{"formula": "TiMnO4", "sg": "I-4m2", "case": "(100) surface, 5.6 Å film", "xc": "GGA-PBEsol", "surface energy σ [J/m^2]": 0.9}
{"formula": "Fe1 Pd3", "sg": "I4/mmm", "xc": "PET-OMat-S (machine-learned potential)", "K_0 [GPa]": 138, "experimental value": "Fe1 Pd3 (atomically ordered cubic (Cu3Au type), Pm-3m): bulk modulus 183 GPa (high-pressure powder neutron diffraction)"}
{"formula": "Ag3 Al2 Ni1 Ti6", "sg": "I4mm", "xc": "MACE-MPA-0 (machine-learned potential)", "volume per atom [Å³ per atom]": 16}
{"formula": "Cd2 S5 Se1 Zn4", "sg": "Cm", "case": "neutral zinc antisite on the cadmium site (Zn_Cd) (next to 4 S), 36-atom cell, chemical potentials of the pure elements", "xc": "HSE", "formation energy E_f [eV]": -0.5}
{"formula": "NaInGe2O6", "sg": "C2/c", "xc": "HSE", "lattice constant a [Å]": 10.27, "unit cell dimension b [Å]": 9.210, "c [Å]": 5.617, "experimental value": "a = 10.222, b = 9.181, c = 5.593 Å (single crystal, 293 K, single-crystal X-ray diffraction, on the paper's own axes)"}
{"formula": "Ag1 La5 Sn2", "sg": "I4/mmm", "case": "zinc-for-silver substitution (Zn_Ag), substitution level 1/4", "xc": "r2SCAN+rVV10+SOC", "substitution energy E_sub [eV]": -0.1}
{"formula": "Ir3 Mo1 Ta2", "sg": "Pmc21", "xc": "r²SCAN", "near-Fermi-level density of states (DOS, window half-width ≈ 0.4 eV) [states/eV per atom]": 0.562, "E_mix (ref. MoIr and TaIr, both Pmma) [meV per atom]": -26.19}
{"formula": "Hf1 Si2 Ta2 W1", "sg": "Fmm2", "xc": "HISS", "near-Fermi-level density of states (DOS, window half-width ≈ 0.4 eV) [states/eV per atom]": 0.416}
{"formula": "Ge1 Pd5 Ru1 Si2", "sg": "Amm2", "case": "neutral germanium antisite on the palladium site (Ge_Pd) (site 3 of 3), 36-atom cell, chemical potentials of the pure elements", "xc": "MS1", "remark": "doubtful: it includes the strain energy of another functional's geometry", "formation energy E_f [eV]": 0.4}
{"formula": "zircon-type ScVO4", "sg": "I41/amd", "case": "Pd substituting for V, 1 in 8", "xc": "PBEsol+SOC", "total spin moment per cell [μB]": 1.002, "maximum local spin moment [μB]": 0.375, "largest absolute orbital contribution to an atom's magnetic moment [μB]": 0.227}
{"formula": "Pd6 Si4 Zr1", "sg": "P-6m2", "case": "platinum-for-palladium substitution (Pt_Pd) (11-fold site), substitution level 1/36", "xc": "GGA-PBEsol", "substitution energy E_sub [eV]": -0.1}
{"formula": "ordered NpAs0.75P0.25", "sg": "Im-3m", "xc": "OFR2", "remark": "doubtful: it includes the strain energy of another functional's geometry", "E_mix (ref. NpAs and NpP, both Pm-3m) [meV per atom]": 9.988}
{"formula": "AgPdAuSn4", "sg": "P2/m", "xc": "r²SCAN", "ΔH_f [eV/atom]": -0.1}
{"formula": "Co1 Ru3", "sg": "P-6m2", "case": "neutral cobalt antisite on the ruthenium site (Co_Ru) (next to 3 Co and 9 Ru), 36-atom host supercell", "xc": "GGA-PBEsol", "near-Fermi-level density of states (DOS, window half-width ≈ 0.4 eV) [states/eV per atom]": 0.979, "spin polarization near E_F [%]": -4.36, "total spin moment per cell [μB]": 11.22, "maximum local spin moment [μB]": 1.328}
{"formula": "Co1 Fe5", "sg": "P-3m1", "xc": "r²SCAN", "near-Fermi-level density of states (DOS, window half-width ≈ 0.4 eV) [states/eV per atom]": 1.366}
{"formula": "Ta8Mo", "sg": "I4/mmm", "case": "(101) surface, 12.3 Å film", "xc": "r²SCAN", "average nearest-neighbor distance ⟨d_NN⟩ [Å]": 2.733, "distance between the top and bottom atomic planes of the slab [Å]": 11.06, "minimum atomic pair distance r_min [Å]": 2.629}
{"formula": "Al2 In1 Ni3", "case": "(110)-oriented film, slab thickness of about 8 Å, surface indexed in the ordered cell", "xc": "HSE", "near-Fermi-level density of states (DOS, window half-width ≈ 0.2 eV) [states/eV per atom]": 0.325}
{"formula": "quaternary Heusler TiFeCoSn", "case": "(1 1 0) face, 6.3 Å slab", "xc": "GGA-PBEsol", "remark": "doubtful", "near-Fermi-level density of states (DOS, window half-width ≈ 0.2 eV) [states/eV per atom]": 0.857, "spin polarization near E_F [%]": -29.02, "maximum local spin moment [μB]": 1.294}
{"formula": "Ca1 Cs1 N3 O6", "sg": "R3", "case": "neutral xenon interstitial defect (Xe_i), 44-atom host supercell", "xc": "r2SCANh", "calculated largest spacing between adjacent energy levels near the Fermi level [eV]": 3.619, "calculated highest occupied to lowest unoccupied eigenvalue gap [eV]": 3.619}
{"formula": "Al4 As1 N1 P2", "sg": "Pmm2", "case": "neutral vacant nitrogen site (Va_N), 32-atom cell, chemical potentials of the pure elements", "xc": "GGA-PBEsol", "formation energy E_f [eV]": 3.2}
{"formula": "Al1 As3 In2", "sg": "P21", "case": "lead-for-aluminum substitution (Pb_Al), substitution level 1/4", "xc": "DFT-LDA", "calculated highest occupied to lowest unoccupied eigenvalue gap [eV]": 0.000}
{"formula": "BaLa3", "sg": "R-3m", "case": "(10-10) surface, 10.8 Å film", "xc": "r²SCAN", "work function Φ [eV]": 2.6}
{"formula": "F8 Mg1 O2 V2", "sg": "C2/m", "xc": "rVV10", "volume per atom [Å³ per atom]": 14}
{"formula": "C3 Si5", "sg": "I-42m", "case": "neutral vacant carbon site (Va_C) (site 2 of 2), 40-atom host supercell", "xc": "DD-RSH-CAM", "calculated largest spacing between adjacent energy levels near the Fermi level [eV]": 0.717, "calculated highest occupied to lowest unoccupied eigenvalue gap [eV]": 0.717}